ordered Mg$_{0.625}$Cd$_{0.375}$S (P222), uniaxial strain ε = -1% along [100] / GGA-PBEsol / computed smallest direct gap: 2.313 eV
ordered Sc$_{0.25}$Ga$_{0.25}$Al$_{0.5}$N (P-42m), under biaxial strain of -0.8% in the (001) plane / LDA / computed smallest direct gap: 3.491 eV
Lu1 O3 Sc1 (P3m1), under biaxial strain of +3.6% in the (0001) plane / HSE / computed smallest direct gap: 5.558 eV
CuPt-ordered In$_{0.5}$Al$_{0.5}$P (R3m) / LDA / computed smallest direct gap: 1.677 eV; vs experiment: In0.5Al0.5P (alloy, F-43m): smallest direct gap 2.61 eV (film, 6e+17 carriers per cm³, p-type cladding layer in laser structure, photoreflectance)
ordered Sc$_{0.25}$In$_{0.25}$Al$_{0.5}$N (P-42m) / r2SCANh / computed smallest direct gap: 3.783 eV
InAlN2 (P3m1), +1.5% biaxial strain in the (0001) plane, other dimensions held / HSE06@PBE / computed smallest direct gap: 2.101 eV; vs experiment: Al0.5In0.5N (alloy, wurtzite, P63mc): optical gap 2.56 eV (film, sputtered on sapphire, degenerate n-type 10^20-10^21 cm-3, Burstein-Moss shifted)
ordered AlSe$_{0.5}$S$_{0.5}$, atomically thin sheet, ε$_{biax}$ = +0.75% in plane / HSE / computed smallest direct gap: 3.499 eV
3C-SiC, under biaxial strain of -1% in the (001) plane / HSE06@PBE / computed smallest direct gap: 5.743 eV; vs experiment: unstrained SiC (3C, F-43m): smallest direct gap 6.0 eV (298 K)
ordered Ba$_{0.5}$Ca$_{0.5}$TiO$_{3}$ (Fm-3m), under biaxial strain of -0.75% in the (111) plane / PBE0 / computed smallest direct gap: 3.990 eV
ordered Sn$_{0.5}$Si$_{0.5}$O$_{2}$ (P2), uniaxial strain ε = -1.5% along [010] / PBE0@PBE / computed smallest direct gap: 4.713 eV
InGa3Te4 (P3m1) / HSE06@PBE / computed smallest direct gap: 0.811 eV
GaIn4P4As (R3m) / optB88-vdW (remark: doubtful: the gap is so narrow that the bands may be crossed or inverted) / computed smallest direct gap: 0.024 eV
Ge1 Se1, atomically thin sheet / HSE / computed smallest direct gap: 1.558 eV
Ba2ZrSnO6 (Fm-3m), on the lattice of Ba2TiSnO6 / WC / computed smallest direct gap: 4.670 eV; vs experiment: unstrained BaZr0.5Sn0.5O3 (alloy, Pm-3m): band gap 4.2 eV (UV-vis diffuse reflectance at room temperature)
As2 Sr1 Zn2 (P-3m1) / PBE+D3(BJ) / computed smallest direct gap: 0.326 eV
In1 S1 (P-6m2) / GW (G₀W₀@PBE) / computed smallest direct gap: 1.390 eV; vs experiment: In1 S1 (β, orthorhombic): smallest direct gap 2.58 eV
cubic double perovskite Sr$_{2}$GaTaO$_{6}$, under biaxial strain of +3% in the (110) plane / HSE06@PBE / computed smallest direct gap: 5.555 eV
Br6 K1 Na2 Sb1 (P4/m) / r2SCAN+rVV10 / computed smallest direct gap: 1.007 eV
Al3 As1 P2 (P3m1), -3.6% biaxial strain in (0001), no Poisson relaxation / mBJ / computed smallest direct gap: 2.959 eV
B1 CsCl / HSE06@PBE / computed smallest direct gap: 6.323 eV; vs experiment: CsCl (Pm-3m): band gap 8.3 eV
InAl5P2As4 (Pmm2), +2.4% biaxial strain in the (010) plane, other dimensions held / GGA-PBEsol / computed smallest direct gap: 1.248 eV
Mg2Zn2SeTe3 (Pm), +1% biaxial strain in the (001) plane / PBE+D3 / computed smallest direct gap: 0.837 eV
CdHgS2 (P-4m2) / r²SCAN / computed smallest direct gap: 0.608 eV
ferroelectric LiTaO$_{3}$, under biaxial strain of +1.2% in the (11-20) plane / HSE06@PBE / computed smallest direct gap: 5.557 eV; vs experiment: unstrained LiTaO3 (R3c): smallest direct gap 4.9 eV (298 K)